We ran HSE06@PBE on the tetragonal ZrO₂(100) surface (9.0-Å-thick slab) and found that its CBM depth below vacuum is 1.38 eV. When ZrO2 (phase not stated) is measured, the electron affinity is 2.5 eV.

When the (110) facet of hawleyite (CdS) (12.6-Å-thick slab) is calculated with PBE, the CBM depth below vacuum is 4.52 eV. When CdS (P63mc) is measured, the electron affinity is 4.66 eV (photoemission ionisation energy minus band gap).

When the FeB-type LaSi(010) surface (Pnma, no. 62) (4.0-Å-thick slab) is calculated with PBE+D3(BJ), the CBM depth below vacuum is 2.32 eV.

When the (11-20) surface of In2AsSb (P3m1) (9.1 Å film) is calculated with HSEsol, the CBM depth below vacuum is 3.96 eV.